First-principles data

Ga2Ir in P4/mmm by SevenNet-l3i5 (machine-learned potential) -> volume 17.6 Å³/atom; vs lab value: Ga2Ir (Cmcm): volume = 15.32 Å³/atom (diffraction)
Ga₄B₂N₃P₃ in #156, on the lattice of Al4B2N3P3 by rev-vdW-DF2 -> mean distance to the nearest neighbour 1.946 Å, mean distance from the Ga site to its first shell of neighbours 2.472 Å
Nb₃AsP₂ in #44, -1% uniaxial strain along [100] by DFT (PBE) -> lattice constant a 3.352 Å, lattice constant b 3.397 Å, lattice constant c 34.77 Å, density 6.974 g/cm³, mean distance to the nearest neighbour 2.558 Å, shortest distance from Nb to its first shell of neighbours 2.537 Å
InGa3Te4 in P3m1, +2% biaxial strain in the (0001) plane by MACE-MPA-0+D3(BJ) (machine-learned potential) -> volume 31.4 Å³/atom
Sc₂GaAl₃N₆ in #8, +2% biaxial strain in the (100) plane by DFT (PBE) -> calculated band gap 1.16 eV
4H-Ge in #194, at 8 GPa by GFN1-xTB (tight binding) -> volume 22.2 Å³/atom; vs lab value: Ge (Fd-3m) at ambient pressure: volume = 22.64 Å³/atom (298 K, diffraction)
In₅GaP₆ in #156 by B3LYP -> calculated band gap 1.43 eV
BiSbSe2Te, sheet, +1% biaxial strain in its plane by DFT (PBEsol) -> lowest optical phonon at the zone centre (negative if imaginary) 46.81 cm⁻¹